Computed values

r²SCAN predicts that B1 InN has a volume per atom of 12.7 Å³/atom. Experimentally, InN (P63mc) has a volume of 15.39 Å³/atom (diffraction). MACE-MPA-0 (machine-learned potential) predicts that orthorhombic ordered Sn₀.₇₅Si₀.₂₅O₂ (space group Pmm2) has a volume per atom of 11.4 Å³/atom. GGA-PBEsol gives monoclinic In4 O8 Si1 (space group C2/m) (at 4.5 GPa) a volume per atom of 12.2 Å³/atom. GGA-PBE gives tetragonal Ca1 Hg1 S1 Te1 (space group P4/mmm) (at 1.5 GPa) a volume per atom of 26.6 Å³/atom. PET-OMat-S (machine-learned potential) predicts that orthorhombic Bi2 O6 W1 (space group Cmce) has a volume per atom of 14.1 Å³/atom. Measurements on Bi2 O6 W1 (Pca21) find a volume of 13.55 Å³/atom (diffraction). SevenNet-l3i5 (machine-learned potential) predicts that monoclinic ordered Hf₀.₅Zr₀.₅O₂ (space group P2₁/m) has a volume per atom of 11.5 Å³/atom. DFT-LDA predicts that scheelite-type KTcO₄ (at 6 GPa) has a volume per atom of 13.5 Å³/atom. When KTcO4 (I41/a) at ambient pressure is measured, the volume is 16.99 Å³/atom (diffraction). rVV10 gives monoclinic B2 Ga1 N2 Sb1 (space group Cm) (at 8 GPa) a volume per atom of 14.7 Å³/atom. optB88-vdW gives trigonal Mo1 Nb3 W2 (space group P3m1) (+1.6% uniaxial strain along [11-20]) a volume per atom of 17.1 Å³/atom. MACE-MPA-0 (machine-learned potential) predicts that monoclinic Fe3 Pd1 (space group C2/m) has a volume per atom of 13.0 Å³/atom. In experiments on Fe3 Pd1 (Pm-3m), the volume is 13.91 Å³/atom (diffraction). rVV10 gives monoclinic Hg1 Se1 Sn1 Te1 (space group Pm) a volume per atom of 29.4 Å³/atom. rVV10 predicts that orthorhombic Mo1 S8 Sn2 W1 (space group Pmm2) has a volume per atom of 21.7 Å³/atom. DFT-LDA predicts that rhombohedral Bi1 Ga1 (space group R-3m) has a volume per atom of 24.8 Å³/atom. GGA-PBEsol gives orthorhombic Mn1 Ni1 (space group Amm2) (+1% uniaxial strain along [010]) a volume per atom of 10.8 Å³/atom. When unstrained Mn1 Ni1 (P4/mmm) is measured, the volume is 11.89 Å³/atom (diffraction). GGA-PBE gives trigonal Cl6 Cs2 Cu1 Sc1 (space group P-3m1) a volume per atom of 29.2 Å³/atom. r²SCAN gives orthorhombic Si8 Ti2 V1 W1 (space group C222) (-3% biaxial strain in the (001) plane) a volume per atom of 12.8 Å³/atom. PET-OMat-S (machine-learned potential) predicts that TiNb7N8 (space group P2/m) has a volume per atom of 10.9 Å³/atom. PET-OMat-S (machine-learned potential) gives tetragonal Co2 Fe1 Mn1 Ni2 Pt2 (space group P4/mmm) (+1.2% biaxial strain in the (001) plane) a volume per atom of 12.6 Å³/atom. PBE+D3(BJ) predicts that tetragonal Au2 Br1 F1 (space group I4₁md) has a volume per atom of 22.2 Å³/atom. GGA-PBE predicts that tetragonal ordered Ga₀.₅Al₀.₅P (space group P-4m2) (+1.5% uniaxial strain along [100]) has a volume per atom of 21.1 Å³/atom. r²SCAN gives Co (space group I4/mmm) (remark: doubtful: it relaxed to a cell whose proportions differ from the given one's by over 8%) a volume per atom of 11.0 Å³/atom. Experiment gives Co (Fm-3m) a volume of 11.17 Å³/atom (diffraction). PBE+D3 gives La5N4P (space group C2/m) a volume per atom of 20.3 Å³/atom. GGA-PBE gives β-Sn₃N₄ (space group P6₃/m) a volume per atom of 17.2 Å³/atom. MACE-MPA-0 (machine-learned potential) gives trigonal Hg4 S1 Se1 Te2 (space group P3m1) a volume per atom of 33.0 Å³/atom.